Computed values

## ordered GeS1.5Te0.5 [P3m1]
rSCAN results
theoretical band-gap energy: 0.00 eV

## calcite-type cadmium carbonate, P = 4.5 GPa
DFT-LDA results
theoretical band-gap energy: 3.19 eV

## tin disulfide [Fd-3m]
DD-r²SCANH results
theoretical band-gap energy: 2.44 eV
measured: SnS2 (2H polytype, hexagonal layered, P-3m1): band gap 2.25 eV (single crystal, 300 K, FTIR optical absorption)

## stannite CdCu2GeTe4, P = 1.5 GPa
hybrid DFT (HSE06) results
theoretical band-gap energy: 0.79 eV

## strontium silver silicide SrAgSi [P6_3/mmc]
HISS results
theoretical band-gap energy: 0.00 eV

## barium aluminum telluride BaAl2Te4 [I422]
hybrid DFT (HSE06) results
theoretical band-gap energy: 2.31 eV

## potassium lithium tin telluride K2Li2SnTe4 [Fmm2], biaxial ε∥ = +2.4%, (001) plane
DFT (r2SCAN) results
theoretical band-gap energy: 1.43 eV

## SrSc2Se4 [Fd-3m]
B1WC results
theoretical band-gap energy: 2.67 eV

## ordered MoIn0.5Ga0.5O4 [Imm2]
HSE12 results
remark: doubtful
theoretical band-gap energy: 1.34 eV

## CH5NO2 [Pc], P = 4 GPa
BEEF-vdW results
theoretical band-gap energy: 4.42 eV

## tin mercury selenide SnHgSe2 [R3m]
hybrid DFT (HSE06) results
theoretical band-gap energy: 0.00 eV

## GaCu2BTe4 [I-4], +1% axial strain along [100] at fixed cross-section
B3PW91 results
theoretical band-gap energy: 1.96 eV

## intermetallic HfScPdAu3 [Imm2]
DFT (PBEsol) results
theoretical band-gap energy: 0.00 eV

## KNaCu2Te2 [P-3m1]
DFT (r2SCAN) results
theoretical band-gap energy: 1.11 eV

## magnesium zinc hafnium oxide MgZnHfO4 [Imma]
DD-r²SCANH+SOC results
theoretical band-gap energy: 6.38 eV

## AlBP2 [R3m], at 3 GPa
r²SCAN-L results
theoretical band-gap energy: 0.78 eV

## MgZn3O4 [R-3m], at 2 GPa
DFT-LDA results
theoretical band-gap energy: 1.65 eV
measured: Mg0.25Zn0.75O (alloy, wurtzite, P63mc): band gap 3.8 eV (film, 300 K, optical absorption)

## intermetallic BaCuNiGa [R3m]
hybrid DFT (HSE06) results
theoretical band-gap energy: 0.00 eV

## intermetallic HfCoZn [Cmcm], +1.5% axial strain along [100] at fixed cross-section
hybrid DFT (HSE06) results
theoretical band-gap energy: 0.00 eV

## potassium yttrium bismuth telluride K2YBiTe4 [P2/m]
evGW0@PBEsol results
theoretical band-gap energy: 2.38 eV

## intermetallic AlZr [P-3m1]
AM05 results
theoretical band-gap energy: 0.00 eV
measured: AlZr (Cmcm): band gap 0 eV (metallic, no gap)

## intermetallic Nb2Ru [P-3m1], P = 8 GPa
optB88-vdW results
theoretical band-gap energy: 0.00 eV

## tetragonal YC2 [I4/mmm], +2% uniaxial strain along [110]
DFT (r2SCAN) results
theoretical band-gap energy: 0.00 eV
measured: unstrained YC2 (I4/mmm): band gap 0 eV (a metal, no gap)

## Cs2KZrOH5 [I4mm], +0.5% uniaxial strain along [100]
hybrid DFT (HSE06) results
theoretical band-gap energy: 3.09 eV